ordered Cd0.75Zn0.25O in Cmmm, No. 65, Va_O⁰ center (next to 4 Cd and 2 Zn), 32-atom cell
functional: HSE06
theoretical largest energy gap near the Fermi level: 0.880 eV
theoretical highest occupied to lowest unoccupied eigenvalue gap: 0.880 eV
experimental value: undoped Cd0.75Zn0.25O (alloy, Fm-3m): optical gap = 2.8 eV

InSn2SbTe5 in P21, No. 4, 2D form, 2 layers
functional: HSE06
EA: 3.49 eV

ZnSc6Te2 in P-62m, No. 189, (10-10) facet, 13.3 Å film
functional: r2SCAN
work function φ: 3.46 eV

In2GaAl3P6 in P3m1, neutral In vacancy (site 2 of 2), 36-atom cell
functional: PBEsol+SOC
theoretical highest occupied to lowest unoccupied eigenvalue gap: 0.000 eV

AlB2 in P6/mmm, No. 191, Ir_Al center, 1 in 24
functional: HSE06
average DOS within approximately ±0.4 eV of the Fermi level: 0.117 states/eV per atom

AlNdH6 in R-3m, No. 166, (11-20) facet, 6.3 Å film
functional: PBEsol+SOC
ionisation energy: 4.80 eV

V8Au in I4/mmm, (100) surface, 4.4 Å film
functional: HISS
average DOS within approximately ±0.2 eV of the Fermi level: 0.392 states/eV per atom

L12 PtFe3, Ir_Pt center, 1 in 8
functional: PBEsol
average DOS within approximately ±0.4 eV of the Fermi level: 1.318 states/eV per atom
spin polarization P close to the Fermi level: -16.47 %
total magnetic moment per cell: 62.55 Bohr magnetons
highest spin moment of any atom: 2.608 Bohr magnetons

ordered Ba0.5Sr0.25Ca0.25 in F-43m, No. 216, Sc_Ca center, 1 in 8
functional: HSE06
remark: doubtful: it includes the strain energy of another functional's geometry
energy of substitution: 1.17 eV

VGe2 in P6222, No. 180
functional: OFR2
remark: doubtful: it includes the strain energy of another functional's geometry
E_form: -0.15 eV per atom

3R-CuLaO2, W_Cu center, 1 in 8
functional: r²SCAN+rVV10
total magnetic moment per cell: 1 Bohr magnetons

Cu2SiTe4 in P-42m, No. 111, Sb_Cu center, 1 in 8
functional: PBEsol
average DOS within approximately ±0.4 eV of the Fermi level: 0.523 states/eV per atom